Simulation summary

## trigonal ordered In0.5Ga0.5AlO3 (space group P-3m1, #164), (10-10) face, d_slab = 8.2 Å
PET-MAD-S 1.6+D3(BJ) (machine-learned potential) results
surface energy: 1.42 J/m²

## orthorhombic HfNiSi2 (space group Pmn2_1, #31), (100) face, d_slab = 7.7 Å
r²SCAN results
work function: 4.16 eV

## scotlandite (PbSO3)
PBE results
mean electronic relative permittivity: 4.334
long-wavelength refractive index (mean over directions): 2.082
measured: refractive index = 2.052 (at 589 nm, immersion liquids)

## rock-salt CaO (space group Fm-3m), (001) surface, 4.8 Å film
PBE results
mean distance to the nearest neighbour: 2.319 Å
distance between the film's outermost nuclei: 2.349 Å
shortest distance between two atoms: 2.319 Å